Simulation summary

Compound, Symmetry, Theory, Formation energy from the elements [eV atom⁻¹], measured
LiGeBO3, P-1, DFT (r2SCAN), -2.12, -
Li2RuF6, P4_2/mnm, DFT (r2SCAN), -2.57, -
K3YV2O8, P-3m1, DFT-PBE, -2.60, -
Bi2WO6, Aea2, r²SCAN+D4, -1.89, Bi2WO6 (Pca21): formation enthalpy -1441 kJ/mol (oxide-melt solution calorimetry)